Computed values

LDA gives orthorhombic Zn$_3$Au$_3$Si$_2$ (space group Pmmm) (P = 8 GPa) (remark: doubtful: the k-mesh, or the interpolation on it, may be too coarse) a density of states within about 0.2 eV of the Fermi level of 0.328 states/eV per atom.

As measured, AlAs (F-43m) has a volume of 22.67 Å³/atom (diffraction). PBE+D3(BJ) gives wurtzite AlAs (space group P6$_3$mc) a volume of 22.8 Å³/atom.

HSE06 gives a nanosheet of InSe (in-plane strain: +0.5%, biaxial) a calculated smallest direct gap of 2.187 eV.

r2SCAN predicts that cubic Lu$_2$Si$_2$O$_7$ (space group Fd$\bar{3}$m) (-0.5% strain applied along the [110] axis) has an energy relative to the unstrained cell of 0.377 meV/atom and a uniaxial stress, positive in tension of -1.945 GPa.

r2SCAN predicts that tetragonal Cd$_2$BeSSe$_2$ (space group I$\bar{4}$m2) has an energy of formation of -0.78 eV/atom.

optB88-vdW gives monoclinic BiSbS$_3$ (space group C2) ((001) biaxial strain, ε = +3%) a mean electron mass of 0.37 m_e.

PBE predicts that cubic ordered GeZr$_{0.5}$Ti$_{0.5}$O$_3$ (space group Fm$\bar{3}$m) has a calculated band gap of 1.64 eV.

PBEsol gives ZrTaGe2Si2 (space group C2, monoclinic) a volume of 15.9 Å³/atom.

Measurements on unstrained GaN (P63mc) find a volume of 11.52 Å³/atom (diffraction). PET-OMat-S (machine-learned potential) gives GaN (+2% strain applied along the [1$\bar{1}$00] axis) a volume of 11.9 Å³/atom.

PBEsol predicts that Zr3VC2N2 (space group R3m) has a volume of 11.3 Å³/atom.

Measurements on unstrained ZnSb (Pbca) find a volume of 24.41 Å³/atom (diffraction). r²SCAN+rVV10 predicts that CdSb-type ZnSb (+2% strain applied along the [100] axis) has a volume of 24.3 Å³/atom.

revPBE predicts that ScInO3 (space group R32) (remark: doubtful: it includes the strain energy of another functional's geometry) has an energy of formation of -2.37 eV/atom.

LDA predicts that Pb5C4Ge (space group R3m) has a density of states within about 0.2 eV of the Fermi level of 0.174 states/eV per atom.

PET-OMat-S (machine-learned potential) predicts that monoclinic ordered Si$_{0.5}$Ge$_{2.5}$N$_4$ (space group Pm) ((010) biaxial strain, ε = -0.75%) has a volume of 12.2 Å³/atom.

PBEsol gives tetragonal Ag$_6$InSn (space group P4/mmm) (-2% strain applied along the [001] axis) a mean transverse strain of 0.938 %.

HSE06 gives tetragonal ordered In$_{0.875}$Al$_{0.125}$As (space group P$\bar{4}$2m) a calculated smallest direct gap of 0.662 eV.

PBE predicts that trigonal TiMoAl (space group P3m1) (remark: without LO-TO splitting) has a top optical phonon of 312 cm-1.

PW91 predicts that monoclinic Mg$_2$CdIn$_2$SiO$_8$ (space group Cm) ((001) biaxial strain, ε = +1.6%) has a calculated smallest direct gap of 1.410 eV.

GLLB-SC gives monoclinic Zn$_3$S$_2$Se (space group Cm) a calculated band gap of 2.97 eV.

PBEsol gives orthorhombic Zr$_2$TiSiO$_8$ (space group Cmmm) a mean electron mass of 1.40 m_e.

PBE predicts that monoclinic ordered Si$_{0.25}$Ge$_{0.75}$O$_2$ (space group C2) ((010) biaxial strain, ε = -2.4%) (remark: doubtful) has a hole mass (harmonic mean over directions) of 2.799 m_e.

r2SCAN gives orthorhombic HfTaN (space group Pmn2$_1$) (ordered, space group Pmn21, 42% unlike pairs) a density of 14.61 g/cm³, a mean distance to the nearest neighbour of 2.174 Å, a lattice constant a of 3.073 Å, a lattice constant b of 9.951 Å and a lattice constant c of 5.552 Å.

LDA gives orthorhombic Fe$_2$CoNi (space group Pmmm) ((001) biaxial strain, ε = +2%) (remark: doubtful) an energy relative to the unstrained cell of 12.45 meV/atom.

PBE predicts that Sc2GaAlO6 (space group P-6m2) has a calculated band gap of 3.44 eV.

revPBE predicts that ZrNi3GeSi3 (space group Pm) (remark: doubtful: it includes the strain energy of another functional's geometry) has an energy of formation of -0.39 eV/atom.

LDA predicts that cubic Na$_2$Mg$_3$Te$_4$ (space group P$\bar{4}$3m) has a lattice constant a of 6.603 Å, a density of 3.630 g/cm³ and a mean distance to the nearest neighbour of 2.838 Å.

PBEsol predicts that rhombohedral ordered ZnS$_{0.6}$Te$_{0.4}$ (space group R3m) ([11$\bar{2}$0] axis strained by -3%, remaining dimensions unchanged) has a mean distance to the nearest neighbour of 2.376 Å, a shortest distance from Zn to its first shell of neighbours of 2.283 Å and a longest distance from Zn to its first shell of neighbours of 2.606 Å.

PET-OMat-S (machine-learned potential) gives orthorhombic ordered In$_{0.5}$Ga$_{0.5}$Te (space group I222) ((100) biaxial strain, ε = +2%) a volume of 32.2 Å³/atom.

HSE06@PBE gives HfSn3O8 (space group Cmmm) a calculated band gap of 2.45 eV.

PBEsol gives monoclinic SnGeSb$_2$Te$_5$ (space group Cm) ((010) biaxial strain, ε = +1%) a volume of 31.7 Å³/atom.

SevenNet-l3i5 (machine-learned potential) predicts that tetragonal LiScFe$_2$O$_4$ (space group P4/mmm) has a volume of 11.4 Å³/atom.

PET-OMat-S (machine-learned potential) predicts that Co3Pd3In2Sn2 (space group Pmm2) (remark: without LO-TO splitting) has a top optical phonon of 278 cm-1.